PET-OMat (a learned potential that was trained on PBE), at its own relaxed structure and not DFT's gives L12 Pd3La (Pm-3m) a volume per atom of 18.9 Å3/atom. As measured, Pd3La (Pm-3m) has a volume of 18.89 Å³/atom (diffraction). G0W0 from r²SCAN+U with spin-orbit coupling predicts that CrCl3 (C2/m) (cell and atomic positions from r²SCAN+U+rVV10) has a calculated band gap E_g of 4.33 eV. Experimentally, it has an optical gap of 3.1 eV (monoclinic layered, optical transmission). optB86b-vdW predicts that NaYbS2 (R-3m) has a volume per atom of 21.8 Å3/atom. As measured, it has a volume of 22.07 Å³/atom (diffraction). vdW-DF-cx gives PbTaSe2 (P-6m2) a ΔE_f of -0.67 eV atom⁻¹.